Simulation summary

| Crystal | Space group | Case | measured | Method | Remark | Result |
|---|---|---|---|---|---|---|
| Zr3Al3C5 | P6_3/mmc | pressurized to 6 GPa | - | LDA | - | density of states within about 0.4 eV of the Fermi level 0.094 states/eV per atom |
| Hf2ZrS6 | - | 2D slab, -2% in-plane biaxial strain | - | rev-vdW-DF2 | - | calculated smallest direct gap 1.026 eV |
| GdFeGa2 | Cmmm | - | - | PET-OMat-S (machine-learned potential) | without LO-TO splitting | highest zone-center phonon 293 cm⁻¹ |
| ScInSi2O7 | C2 | - | - | PBE | - | lattice constant a 6.649 Å; lattice constant b 8.673 Å; lattice constant c 4.751 Å; density 4.078 g/cm³; mean distance to the nearest neighbour 1.729 Å; β of the conventional cell 102.9 ° |
| Fe5Co2In12 | P-1 | - | - | PBE | - | lattice constant a 5.542 Å; lattice constant b 6.670 Å; lattice constant c 9.918 Å |
| BN | P-6m2 | - | BN (F-43m): volume 5.91 Å³/atom (diffraction) | GFN1-xTB (tight binding) | - | volume 9 Å³ per atom |
| WMoSe4 | P-6m2 | in the WMoS4 lattice | unstrained WMoSe4 (alloy, P63/mmc): smallest direct gap 1.56 eV (optical absorption at room temperature) | PBE+D3(BJ) | - | calculated smallest direct gap 1.152 eV |
| CsKClI | R3m | - | - | LDA | - | volume 38 Å³ per atom |
| Ru2Hg2O7 | Fd-3m | - | - | PBE | - | formation energy -0.7 eV per atom |
| KSrHfBiO6 | F-43m | - | - | PET-OMAD-S (machine-learned potential) | - | volume 14 Å³ per atom |
| L11 CuNi | R-3m | - | - | revTPSS | doubtful: it includes the strain energy of another functional's geometry | formation energy 0.0 eV per atom |
| Sn3GeO4 | Cm | - | - | HSE06@PBE | - | calculated smallest direct gap 2.566 eV |